{"formula": "MnFe2Co3", "sg": "P4/mmm", "case": "(110) biaxial strain, ε = -2.4%", "xc": "r2SCAN", "volume [Å³/atom]": 11}
{"formula": "Nb6IrPd", "sg": "I4/mmm", "xc": "PBEsol", "volume [Å³/atom]": 17}
{"formula": "Sc2ZnAl3", "sg": "R-3m", "case": "(0001) biaxial strain, ε = +1.5%", "xc": "AM05", "volume [Å³/atom]": 18}
{"formula": "IrRh", "sg": "P-6m2", "xc": "r2SCAN", "volume [Å³/atom]": 14}
{"formula": "C2H2O4", "sg": "P21/c", "case": "at 1 GPa", "xc": "r²SCAN+D3(BJ)", "volume [Å³/atom]": 9, "experimental value": "C2H2O4 (P21/c) at ambient pressure: volume = 9.77 Å³/atom (264 K, diffraction)"}
{"formula": "Ag2CdSiSe4", "sg": "I-42m", "xc": "r2SCAN", "volume [Å³/atom]": 26}
{"formula": "B1 AlN", "case": "(110) biaxial strain, ε = -1%", "xc": "PET-OMAD-S+D3(BJ) (machine-learned potential)", "volume [Å³/atom]": 8, "experimental value": "unstrained AlN (P63mc): volume = 10.43 Å³/atom (diffraction)"}
{"formula": "Na4BaP2", "sg": "R-3m", "xc": "PET-MAD-S 1.6 (machine-learned potential)", "volume [Å³/atom]": 25}
{"formula": "MgCN2", "sg": "R-3m", "xc": "r2SCAN", "volume [Å³/atom]": 11}
{"formula": "AgCu2Al", "sg": "P4/mmm", "xc": "r²SCAN+rVV10", "volume [Å³/atom]": 14}
{"formula": "PbV2O6", "sg": "C2/m", "xc": "HSE06", "volume [Å³/atom]": 17}
{"formula": "L12 AuTi3", "xc": "PBEsol", "volume [Å³/atom]": 16, "experimental value": "volume = 17.83 Å³/atom (diffraction)"}
{"formula": "Ir2Cu2Ni", "sg": "R-3m", "xc": "PET-OMat-S (machine-learned potential)", "volume [Å³/atom]": 13}
{"formula": "Na2HgBr2Cl2", "sg": "Cmmm", "xc": "r2SCAN", "volume [Å³/atom]": 27}
{"formula": "BaCd2O3", "sg": "Immm", "xc": "PBEsol", "volume [Å³/atom]": 16}
{"formula": "MoAgNi2", "sg": "I4/mmm", "xc": "LAK", "volume [Å³/atom]": 14}
{"formula": "Cd2Be2SeTe3", "sg": "P3m1", "xc": "r2SCAN", "volume [Å³/atom]": 27}
{"formula": "RhAg4", "sg": "I4/m", "xc": "HISS", "volume [Å³/atom]": 17}
{"formula": "herzenbergite (SnS)", "case": "(001) biaxial strain, ε = +1.5%", "xc": "HSE06", "volume [Å³/atom]": 26, "experimental value": "unstrained SnS (Pnma): volume = 24.19 Å³/atom (diffraction)"}
{"formula": "ZrAuIn", "sg": "F-43m", "xc": "SCAN", "volume [Å³/atom]": 22}
{"formula": "CdHOF", "sg": "Pmn2_1", "xc": "SevenNet-0 (machine-learned potential)", "volume [Å³/atom]": 12}
{"formula": "AlFeB2O6", "sg": "R-3", "xc": "PET-OMat-S (machine-learned potential)", "remark": "not the ground state", "volume [Å³/atom]": 9}
{"formula": "Ag2WS4", "sg": "I-42m", "case": "+1% uniaxial strain along [100]", "xc": "r²SCAN+rVV10", "volume [Å³/atom]": 24}
{"formula": "Pb2ScTaO6", "sg": "P4/mmm", "xc": "MACE-MPA-0 (machine-learned potential)", "volume [Å³/atom]": 14}